{"formula": "Pd3Ge (palladium germanide)", "sg": "I4/mcm", "xc": "r2SCAN", "cell volume per atom [A^3/atom]": 14.9}
{"formula": "Y2MgTe (yttrium magnesium telluride)", "sg": "Cmcm", "xc": "r²SCAN+rVV10", "cell volume per atom [A^3/atom]": 28.9}
{"formula": "Ta-Al compound TaAl2", "sg": "Pnma", "xc": "r2SCAN", "cell volume per atom [A^3/atom]": 16.0}
{"formula": "Zr3O (zirconium oxide)", "sg": "R-3c", "expt.": "volume 17.83 Å³/atom (diffraction)", "xc": "r²SCAN+rVV10", "cell volume per atom [A^3/atom]": 17.8}
{"formula": "GeSi7O16", "sg": "Immm", "xc": "r2SCAN", "cell volume per atom [A^3/atom]": 8.0}
{"formula": "Tl2MnGeTe4", "sg": "I-42m", "expt.": "volume 30.70 Å³/atom (175 K, diffraction)", "xc": "r2SCAN", "cell volume per atom [A^3/atom]": 32.2}
{"formula": "BaGd2ZnO5", "sg": "Pnma", "expt.": "volume 14.36 Å³/atom (diffraction)", "xc": "r2SCAN", "cell volume per atom [A^3/atom]": 14.3}
{"formula": "KCa7Sn4Se16 (potassium calcium tin selenide)", "sg": "C2/m", "xc": "HSEsol", "cell volume per atom [A^3/atom]": 28.7}